According to r2SCAN+rVV10, C17H18O4 [Cc] has a volume of 9 Å³ per atom.

At the r2SCAN meta-GGA level, Np2Ni2In [P4/mbm] shows a mean Bader charge (Np) of 1.14 e, a mean Bader charge (Ni) of -0.92 e and a mean Bader charge (In) of -0.45 e.

According to r2SCAN+rVV10, SnZn2Se4 [I-42m] has a nearest neighbours (Zn–Se) of 2.45 Å and a nearest neighbours (Sn–Se) of 2.55 Å.

According to r2SCAN meta-GGA, CuIr3Y4 [P4/mmm] has a plasma frequency of 4.68 eV, a rms Fermi velocity of 5.89 ×10⁵ m/s, a resistivity times mean free path of 14.4 ×10⁻¹⁶ Ω m², a lowest plasma frequency of 4.51 eV, a highest plasma frequency of 4.77 eV and a resistivity times mean free path along best axis of 13.7 ×10⁻¹⁶ Ω m².

At the r2SCAN+rVV10 shifted to the HSE06 gap level, NH4AgMoSe4 [P1] shows a calculated onset above band gap of 0.34 eV, an onset of direct absorption at 10 per μm of 1.82 eV, a direct absorption at 589 nm of 35 per μm and an efficiency of an ideal solar cell 0.5 μm thick by direct absorption of 21.4 %.

According to r2SCAN meta-GGA, Na4PaU3N8 [R-3m] has a magnetisation of 0.048 T.

At the r2SCAN shifted to the HSE06 gap level, K4(H6TeO6)(P4O12)·2H2O [C2/c] shows a refractive index at 589 nm (at 43° from a) of 1.54, a refractive index at 589 nm (along b) of 1.55 and a refractive index at 589 nm (at 34° from c) of 1.56.

When Sr3SiO (Pnma) is measured, the volume is 25.54 Å³/atom (diffraction). At the r2SCAN+rVV10 level, Sr3SiO [Imma] shows a volume of 25 Å³ per atom.